Computed values

a fit to the RPA's screening (on r2SCAN's bands) run on Tl₂Hg₃PoTe₃ (space group P-1, no. 2) finished: screening wave vector = 1.15 Å⁻¹
r2SCAN run on W₂Al₄Si (tungsten aluminum silicide) (space group P2/m, no. 10) finished: incompressibility = 175 GPa
r2SCAN+rVV10 run on 2H-WS2 (space group P63/mmc) finished: formation enthalpy = -0.92 eV/atom [experimental value: formation enthalpy -259.4 kJ/mol, or -0.8962 eV/atom (thermochemical tables)]
r2SCAN+rVV10 run on AgTaSb₂Te₆ (space group Cm, no. 8) finished: calculated E_g = 0.00 eV
PBEsol+DMFT at 600 K with a fixed double counting run on Ti₆Cr₆SnGe₅ (titanium chromium tin germanide) (space group P-62m, no. 189), double counting: fixed, bands: pbesol, kelvin: 600 finished: magnetic-ion PDOS normalized to the total DOS at the poorer DMFT gap edge (0 when the gap is absent or determined by a wide band) = 0.00 %
an optimally tuned hybrid with spin-orbit coupling run on chalcopyrite lithium gallium ditelluride (space group I-42d, no. 122) finished: calculated E_g = 2.71 eV [experimental value: band gap 2.41 eV]
r2SCAN run on ScFe3Co2 (space group P6/mmm) finished: modulus of rigidity (G) = 68 GPa, E = 178 GPa
PBEsol+U+V (U and V by linear response) run on Fe₆O₈(OH)₂·H₂O (space group C2, no. 5), element: Fe finished: highest PBEsol+U+V on-site magnetic moment = 3.86 μ_B
r2SCAN run on Nb12CrAl5C6 (space group P-62m) finished: maximum local moment m_max = 3.37 μ_B, saturation magnetisation μ_0M_s = 0.00 T, Fermi-level spin polarization magnitude = 0.00 %, energy advantage of parallel spin alignment over the best alternative arrangement = -36 meV per magnetic atom
r2SCAN run on NaBaAlTeO₆ (space group F-43m, no. 216) finished: incompressibility = 166 GPa
r2SCAN+U run on Mg₄V₃O₇ (magnesium vanadium oxide) (space group R-3, no. 148) finished: stabilisation energy of spiral magnetic order with respect to the lowest-energy collinear order = 6.0 meV per magnetic atom, magnitude of the spin-spiral wave vector q = 317 ° per nm, spin-spiral wavelength λ = 11 angstrom, spin-spiral turn angle between the closest neighbors that turn, measured from collinear alignment = 79 degrees
r2SCAN+U run on Ni₃GeO₅ (space group R-3m, no. 166) (remark: the magnetic order is undecided) finished: saturation magnetisation μ_0M_s = 0.20 T, energy advantage of parallel spin alignment over the best alternative arrangement = -51 meV per magnetic atom
r2SCAN run on Mn3CdN (space group Pm-3m) finished: incompressibility = 125 GPa
r2SCAN run on Mn₃SnB (manganese tin boride) (space group Pm-3m, no. 221) finished: average volume per atom = 14.5 Å3/atom
r2SCAN run on Zr₂Ta₈Mn₉ intermetallic (space group I4/mmm, no. 139) finished: density ρ = 12.17 g/cm³, energy above the convex hull of competing phases = 41 meV per atom, cohesive energy = 5.56 eV/atom, N(E_F) = 0.38 per eV per atom
r2SCAN run on ZnScO₂ (zinc scandium oxide) (space group P3m1, no. 156) finished: formation enthalpy = -2.71 eV/atom
r2SCAN run on VMo2Cr (space group P4/nmm) finished: average volume per atom = 14.5 Å3/atom
r2SCAN run on MnV11N6 (space group Cm) (remark: the magnetic order is undecided) finished: magnetization M = 0.13 μB per atom
r2SCAN+rVV10 run on Be(NO₃)₂ (space group I-42d, no. 122) finished: modulus of rigidity (G) = 4 GPa, E = 10 GPa
r2SCAN+U+rVV10 run on SnVO₂ (tin vanadium oxide) (space group Cmcm, no. 63) finished: maximum local moment m_max = 1.54 μ_B, saturation magnetisation μ_0M_s = 0.00 T, Fermi-level spin polarization magnitude = 0.00 %, energy advantage of parallel spin alignment over the best alternative arrangement = -8 meV per magnetic atom
r2SCAN run on PtSiO₄ (space group Imma, no. 74) finished: formation enthalpy = -1.61 eV/atom
r2SCAN run on Mg₂MnRuN₄ (magnesium manganese ruthenium nitride) (space group C222₁, no. 20) finished: average volume per atom = 9.4 Å3/atom
r2SCAN+rVV10 run on Cu3ZnTe4 (space group I-42m), (100) surface finished: surface energy σ = 0.46 J/m²
r2SCAN run on LaMnCoSi₂ (lanthanum manganese cobalt silicide) (space group P4/nmm, no. 129), (103) surface plane finished: work function Φ = 3.72 eV
r2SCAN+rVV10 run on Hf(CO₃)₂ (hafnium(IV) carbonate) (space group Pa-3, no. 205) finished: magnetization M = 0.00 μB per atom
r2SCAN run on Mn₂Si₃O₈ (space group P-1, no. 2) finished: modulus of rigidity (G) = 33 GPa, E = 80 GPa
r2SCAN run on RhPd₂ intermetallic (space group P-3m1, no. 164) (remark: the magnetic order is undecided) finished: maximum local moment m_max = 0.43 μ_B, saturation magnetisation μ_0M_s = 0.22 T, Fermi-level spin polarization magnitude = 44 %, energy advantage of parallel spin alignment over the best alternative arrangement = 0.0 meV per magnetic atom
r2SCAN+rVV10 run on Mn(SH)Br (space group P3m1, no. 156) finished: formation enthalpy = -0.78 eV/atom
AMSET (on r2SCAN's bands) run on chalcopyrite lithium indium ditelluride, light: lamp, lifetime: 1, gap: HSE06, bands: semilocal, shift: -0.3 (remark: with an input set by hand) finished: electron drift mobility in the PV cell = 124.6 cm²/(V s), μ_p in the cell = 29.9 cm²/(V s)
r2SCAN run on Sr₂Bi₃RuO₁₂ (strontium bismuth ruthenium oxide) (space group P-1, no. 2) finished: magnetization M = 0.00 μB per atom
r2SCAN run on TaV₃Cr₂B₄ (tantalum vanadium chromium boride) (space group I4/m, no. 87) finished: average volume per atom = 9.9 Å3/atom
r2SCAN+U+rVV10 run on BiNi₂AlO₆ (bismuth nickel aluminum oxide) (space group C2, no. 5) finished: maximum local moment m_max = 1.64 μ_B, saturation magnetisation μ_0M_s = 0.00 T, energy advantage of parallel spin alignment over the best alternative arrangement = -2 meV per magnetic atom